RhLa2MgO6 (#14)
functional: r2SCAN meta-GGA
remark: doubtful: the gap is so narrow that the bands may be crossed or inverted
theoretical band gap: 0.06 eV

WV2Si2, (100)-cut slab, film thickness ~10 Å, plane indexed on the ordered lattice, Mo replacing the outermost V atoms
functional: HSE06 hybrid DFT
theoretical band gap: 0.00 eV

Bi2Ni2HfMg (#122), (110) facet, slab thickness = 6.5 Å
functional: HISS
theoretical band gap: 0.18 eV

Zn4CdSe2Te3 (#160), (11-20) facet, slab thickness = 8.4 Å
functional: HSE06 hybrid DFT
theoretical band gap: 2.51 eV

InYN2 (#47)
functional: HSE06 hybrid DFT
theoretical band gap: 1.79 eV

RuO3 (ruthenium trioxide) (#182), (11-20) facet, slab thickness = 4.7 Å
functional: DFT (PBEsol)
theoretical band gap: 0.00 eV

Mg8S3O2SeTe2 (#25)
functional: HSE12s
theoretical band gap: 0.73 eV

TiSe (P-6m2), (11-20) surface, 11.8 Å film
functional: DFT (PBEsol)
theoretical band gap: 0.00 eV

Sc4InSnC2 (P-6m2)
functional: DFT (PBEsol)
theoretical band gap: 0.00 eV

Bi2Se2Te (Cm)
functional: HSE06+D3
theoretical band gap: 0.85 eV
observed: Bi2Se2Te (alloy, R-3m): band gap 0.25 eV (ARPES at 10-80 K)

AlCoRhRu (#156), (11-20) facet, slab thickness = 8.2 Å
functional: HISS
theoretical band gap: 0.00 eV

KLiCu2Br4 (I222)
functional: HSE12s
theoretical band gap: 3.68 eV

ordered Ba0.8Ca0.2F2 (#87)
functional: HISS+SOC
theoretical band gap: 9.70 eV

Zn5Ni2La, (010)-cut slab, film thickness ~7 Å, plane indexed on the ordered lattice, Hg replacing the outermost Zn atoms
functional: SCAN+rVV10
theoretical band gap: 0.00 eV

InAgLaSr, (110)-cut slab, ~8 Å thick, outermost In replaced by Zn
functional: DFT (PBEsol)
theoretical band gap: 0.00 eV

Sn2SrBa2Sb4 (#12), (010) facet, slab thickness = 8.0 Å
functional: DFT-LDA
theoretical band gap: 0.00 eV

Hf2TiMo9 (Immm)
functional: r²SCAN+SOC
theoretical band gap: 0.00 eV

SnAuNiSb, (11-20)-cut slab, film thickness ~10 Å, plane indexed on the ordered lattice, Pb replacing the outermost Sn atoms
functional: r2SCAN meta-GGA
theoretical band gap: 0.00 eV

Ti2HfScSb2 (#107), (100) facet, slab thickness = 3.9 Å
functional: HSE06 hybrid DFT
theoretical band gap: 0.00 eV

AlSb (P42/mnm), (100) surface, 15.0 Å film
functional: HSE06 hybrid DFT
theoretical band gap: 0.86 eV
observed: bulk AlSb (phase not stated): band gap 1.6 eV (indirect, conduction minimum at X)

EuZn2Ge2 (I4/mmm)
functional: r2SCAN meta-GGA
theoretical band gap: 0.00 eV

ordered MoSe1.5Te0.5 (#10), free-standing 2D crystal, layer count 2
functional: HSE06+D3
theoretical band gap: 1.54 eV
observed: MoSe1.5Te0.5 (alloy, P63/mmc): optical gap 1.42 eV (1 layer, photoluminescence peak)

PdBaO3 (#186), (11-20) facet, slab thickness = 5.7 Å
functional: PBEsol+DMFT
theoretical band gap: 2.60 eV

Ni3K2Se4 (#70), (010) facet, slab thickness = 10.4 Å
functional: HSE06 hybrid DFT
theoretical band gap: 0.00 eV

lautite (CuAsS)
functional: HSE06 hybrid DFT
remark: doubtful
theoretical band gap: 0.58 eV

ordered Si0.5Ge0.5 (#5), (100) facet, H-terminated 3.5 Å slab
functional: MS-PBEl
theoretical band gap: 3.70 eV
observed: Si0.5Ge0.5 (alloy, amorphous): optical gap 1.45 eV (film, hydrogenated a-Si,Ge:H, about 50 at.% Ge, glow discharge, Tauc plot)

GeS2 (P42/nmc)
functional: RS-DDH
theoretical band gap: 2.48 eV
observed: GeS2 (phase not stated): band gap 3.4 eV

V2Ru3Ge2 (R3m)
functional: HISS
theoretical band gap: 1.18 eV

Ta5WMo6 (Immm), (001) surface, 13.5 Å film
functional: HSE06 hybrid DFT
theoretical band gap: 0.00 eV

Sc4CoNi3 (P4/mmm)
functional: HSE06 hybrid DFT
theoretical band gap: 0.00 eV

SnCdSb2, (110)-cut slab, ~14 Å thick
functional: HSE06 hybrid DFT
theoretical band gap: 0.63 eV

AuY5Se4 (#87), (100) facet, slab thickness = 18.1 Å
functional: HSE06 hybrid DFT
theoretical band gap: 0.00 eV